DFT results

HSE06 gives YPS4 [C2/m] a calculated direct gap E_g^dir of 2.68 eV and a calculated band gap with SOC of 2.61 eV. r2SCAN+rVV10 predicts that triclinic CsPS₅Zr [P1̄] has a calculated direct gap E_g^dir of 2.18 eV. HSE06 predicts that orthorhombic CaCs₂Te₂ [Ibam] has a calculated direct gap E_g^dir of 3.36 eV, a calculated band gap with SOC of 2.98 eV and a calculated minimum vertical band gap in the presence of SOC of 3.26 eV. Experimentally, Nb2O5 (amorphous) has a band gap of 3.4 eV. Experimentally, Nb2O5 (orthorhombic, Pbam) has a band gap of 3.5 eV. HSE06 gives Nb2O5 [P21/m] a calculated direct gap E_g^dir of 4.32 eV and a calculated band gap with SOC of 4.09 eV. HSE06 predicts that KTl2Sc3F12 [R-3m] has a calculated direct gap E_g^dir of 6.79 eV, a calculated band gap with SOC of 6.36 eV and a calculated minimum vertical band gap in the presence of SOC of 6.40 eV. HSE06 gives rhombohedral Cl₆CsInK₂ [R3] a calculated direct gap E_g^dir of 5.44 eV and a calculated band gap with SOC of 5.26 eV. HSE06 predicts that orthorhombic F₆TiTl₃ [Immm] has a calculated direct gap E_g^dir of 2.06 eV and a calculated band gap with SOC of 1.82 eV. HSE06 gives trigonal B₂Mn₄O₂₅S₆ [P3̄] a calculated direct gap E_g^dir of 6.62 eV. As measured, Cl6Cs4Pb (R-3c) has an optical gap of 4.17 eV (polycrystal, optical absorption) and an optical gap of 4.37 eV (optical absorption). r2SCAN+rVV10 gives rhombohedral Cl₆Cs₄Pb [R3̄c] a calculated direct gap E_g^dir of 4.57 eV and a calculated band gap with SOC of 3.88 eV. HSE06 gives hexagonal Ba₃C₃N₃Rh [P6₃/m] a calculated direct gap E_g^dir of 1.54 eV and a calculated band gap with SOC of 0.96 eV. r2SCAN+U gives tetragonal SrCoCmO₄ [I4mm] a calculated direct gap E_g^dir of 1.50 eV and a calculated band gap with SOC of 1.13 eV. HSE06 predicts that orthorhombic AgCaLaS₃ [Cmcm] has a calculated direct gap E_g^dir of 2.82 eV and a calculated band gap with SOC of 2.63 eV. HSE06 gives cubic H₆KRb₂Rh [Fm3̄m] a calculated direct gap E_g^dir of 4.46 eV, a calculated band gap with SOC of 4.30 eV and a calculated minimum vertical band gap in the presence of SOC of 4.34 eV. r2SCAN gives orthorhombic Bi₂Rh₂VY [Pmn2₁] a calculated direct gap E_g^dir of 0.66 eV and a calculated band gap with SOC of 0.40 eV. HSE06 gives monoclinic Ba₃Fe₁₀O₂₀Sn [C2/m] a calculated direct gap E_g^dir of 3.79 eV and a calculated band gap with SOC of 3.79 eV. HSE06 predicts that orthorhombic S₃SeSn₂ [Pmn2₁] has a calculated direct gap E_g^dir of 1.69 eV, a calculated band gap with SOC of 1.61 eV and a calculated minimum vertical band gap in the presence of SOC of 1.66 eV.